{"compound": "Cd3PClI2", "space_group": "Pm", "method": "DFT-r2SCAN", "formation enthalpy [eV atom⁻¹]": -0.7}
{"compound": "LaCuSi", "space_group": "P6_3/mmc, hexagonal", "method": "DFT-PBEsol", "DOS near E_F (about ±0.2 eV) [states/eV per atom]": 0.525}
{"compound": "K3MgZnBiO6", "space_group": "C2, monoclinic", "method": "DFT-HSE06", "theoretical E_gap [eV]": 3.3}
{"compound": "Cu2GeS3", "space_group": "Imm2", "system": "-1.5% uniaxial strain along [010]", "method": "DFT-PBEsol", "DOS near E_F (about ±0.2 eV) [states/eV per atom]": 0.102, "strain-induced change in total energy [meV atom⁻¹]": 1.409, "longitudinal stress in uniaxial tension (+) or compression (−) [GPa]": -1.653}
{"compound": "hexagonal hafnium diboride", "method": "DFT-r2SCAN", "remark": "doubtful: two programs disagree under PBEsol", "300 K lattice-scattering resistivity along c [μΩ·cm]": 5.699, "measured": "resistivity 8.8 μΩ cm (293 K)"}
{"compound": "TiZrSi2", "space_group": "C2/m, monoclinic", "method": "DFT-r2SCAN", "formation enthalpy [eV atom⁻¹]": -0.5}
{"compound": "cubic zinc monoselenide", "system": "+3% uniaxial deformation along [001]", "method": "DFT (LDA)", "remark": "doubtful", "⟨ε_∞⟩": 7.542, "direction-averaged n(0)": 2.746, "measured": "unstrained ZnSe (F-43m): electronic permittivity 5.9, refractive index 2.4 (at 2500 nm)"}
{"compound": "ScMnPt2", "space_group": "I4/mmm, tetragonal", "method": "DFT-PBEsol", "K_0 [GPa]": 171}
{"compound": "ScAgZn2", "space_group": "Fm-3m, cubic", "method": "rSCAN", "theoretical E_gap [eV]": 0.0}
{"compound": "AgMn2GaTe4", "space_group": "I-42m, tetragonal", "system": "same cell size and shape as AgMn2InTe4", "method": "DFT-HSE06", "lowest optical-branch frequency at the BZ center (negative for an imaginary mode) [cm⁻¹]": 43.14}
{"compound": "ScInGaN3", "space_group": "P3m1, trigonal", "system": "under 12 GPa pressure", "method": "QSGW", "theoretical smallest valence-to-conduction band gap at the same k-point [eV]": 3.623}
{"compound": "ScKTe2", "space_group": "P-42_1m, tetragonal", "method": "DFT-HSE06", "volumetric mass density [g/cc]": 4.052, "mean NN distance [Å]": 2.946, "unit-cell parameter a [Å]": 8.275, "c [Å]": 4.061, "average distance from the K site to its 4 nearest neighbors [Å]": 3.322}
{"compound": "Cs2LiSb", "space_group": "F-43m, cubic", "method": "DFT-HSE06", "remark": "without LO-TO splitting", "top zone-centre optical mode [cm⁻¹]": 144}
{"compound": "ReNCl4", "space_group": "I4", "system": "at 2 GPa", "method": "rVV10", "mean atomic volume [A^3/atom]": 21}
{"compound": "ZrHf2W", "space_group": "P4/mmm, tetragonal", "method": "PET-OMat-S (machine-learned potential)", "remark": "without LO-TO splitting", "top zone-centre optical mode [cm⁻¹]": 141}
{"compound": "Mg3ZnO4", "space_group": "Pm-3m", "method": "DFT-PBEsol", "mean atomic volume [A^3/atom]": 9}
{"compound": "MgZnGaAl2", "space_group": "I4mm", "method": "DFT-r2SCAN", "electron-phonon resistivity at 300 K [μΩ·cm]": 9}
{"compound": "TiRu7", "space_group": "Fm-3m, cubic", "method": "DFT-r2SCAN", "formation enthalpy [eV atom⁻¹]": -0.1}
{"compound": "GeSi5", "space_group": "Imm2", "system": "-1.5% uniaxial strain along [010]", "method": "GFN1-xTB (tight binding)", "theoretical smallest valence-to-conduction band gap at the same k-point [eV]": 0.757}
{"compound": "HfSi2C3", "space_group": "Pmm2, orthorhombic", "method": "MS-B86bl", "hole eff. mass (directional harmonic avg.) [m0]": 1.208}
{"compound": "InAl2P3", "space_group": "I-4m2, tetragonal", "system": "under 6 GPa pressure", "method": "DFT-HSE06", "theoretical E_gap [eV]": 2.1}
{"compound": "cubic perovskite CsYbCl3", "space_group": "Pm-3m", "method": "DFT-r2SCAN", "mean atomic volume [A^3/atom]": 32}
{"compound": "cubic barium silicide", "system": "+1.5% uniaxial deformation along [001]", "method": "DFT-r2SCAN", "remark": "without LO-TO splitting", "top zone-centre optical mode [cm⁻¹]": 348, "measured": "BaSi2 (orthorhombic, Pnma): highest zone-centre phonon 486 cm⁻¹ (film, Raman microscopy)"}
{"compound": "rutile tin(IV) oxide", "space_group": "P4_2/mnm, tetragonal", "method": "r²SCAN+SOC", "mean atomic volume [A^3/atom]": 12, "measured": "volume 11.97 Å³/atom (diffraction)"}
{"compound": "K2HgSiSe4", "space_group": "I-42m, tetragonal", "system": "+2.4% strain along [001], no Poisson relaxation", "method": "DFT-r2SCAN", "remark": "without LO-TO splitting", "top zone-centre optical mode [cm⁻¹]": 394}
{"compound": "Ti3Zn2Sn", "space_group": "P4/mmm, tetragonal", "system": "same cell size and shape as Ti3Zn2Ga", "method": "DFT-r2SCAN", "lowest optical-branch frequency at the BZ center (negative for an imaginary mode) [cm⁻¹]": 97.29}
{"compound": "Ca2ZnO3", "space_group": "Pnma, orthorhombic", "method": "r²SCAN+D3(BJ)-ATM", "remark": "without LO-TO splitting", "top zone-centre optical mode [cm⁻¹]": 580}
{"compound": "ZnGa2STe2Se", "space_group": "P1, triclinic", "system": "(100)-plane biaxial strain: -1.6%", "method": "DFT-PBEsol", "lowest optical-branch frequency at the BZ center (negative for an imaginary mode) [cm⁻¹]": 63.65}
{"compound": "Y3LuCo4", "space_group": "Cm, monoclinic", "system": "under 5 GPa pressure", "method": "PET-MAD-S 1.6 (machine-learned potential)", "mean atomic volume [A^3/atom]": 19}
{"compound": "MgLaNi2As2", "space_group": "P-3m1", "method": "DFT-r2SCAN", "electron-phonon resistivity at 300 K [μΩ·cm]": 47}
{"compound": "Cs2KCuF6", "space_group": "Fm-3m", "system": "-2.4% biaxial strain in the (111) plane, other dimensions held", "method": "DFT-HSE06", "lowest optical-branch frequency at the BZ center (negative for an imaginary mode) [cm⁻¹]": 68.22}
{"compound": "Cu2HfAs2", "space_group": "P-3m1, trigonal", "method": "PET-OMat-S (machine-learned potential)", "elastic stiffness constant C44 [GPa]": 31.25, "Hill-averaged Poisson ratio": 0.343, "polycrystalline P-wave velocity [km/s]": 4.360, "v_t (polycrystal) [km/s]": 2.129, "Debye temperature (elastic) [K]": 275.6}